First-principles data

Calculations on CoCuAl$_2$ in I4/mmm, no. 139 (+1% uniaxial strain along [110]) with PET-OMAD-S (machine-learned potential) yield a volume of 12.0 Å³ per atom.

Calculations on Hf$_2$SnS$_4$Te$_2$ in P3m1, no. 156 (-0.8% biaxial strain in the (0001) plane) with rev-vdW-DF2 yield a volume of 25.1 Å³ per atom.

Calculations on HfPdAg in I4mm, no. 107 (+1% uniaxial strain along [110]) with CHGNet 0.3.0 (machine-learned potential) yield a volume of 18.1 Å³ per atom.

Calculations on Cs3RbOI2 in Immm with LDA yield a volume of 40.3 Å³ per atom.

With PBEsol, we obtain for anti-CdI2-type Ta$_2$C a volume of 13.6 Å³ per atom. Experiment gives Ta2C (P-3m1) a volume of 13.77 Å³/atom (293 K, diffraction).

Calculations on CsRb$_2$CdF$_5$ in Immm, no. 71 with r²SCAN yield a volume of 20.9 Å³ per atom.

With PBEsol, we obtain for NaCu$_7$O$_4$ in C2/m, no. 12 a volume of 13.3 Å³ per atom.

With PBEsol, we obtain for MnPd$_{11}$ in Immm, no. 71 (-1.6% biaxial strain in the (001) plane) (remark: not the ground state) a volume of 14.3 Å³ per atom.

Calculations on CuNbSe$_3$ in C2/m, no. 12 with r²SCAN yield a volume of 23.5 Å³ per atom.

Calculations on Ti$_2$Nb$_3$Co$_5$ in P4/mmm, no. 123 with HSE06 yield a volume of 13.2 Å³ per atom.

Calculations on Y$_4$Pt$_4$GaSn in P4/mnc, no. 128 with PET-OMAD-S (machine-learned potential) yield a volume of 20.9 Å³ per atom.

With PET-OMat-S (machine-learned potential), we obtain for Na$_2$LiFeH$_6$ in Fm$\bar{3}$m, no. 225 a volume of 9.2 Å³ per atom.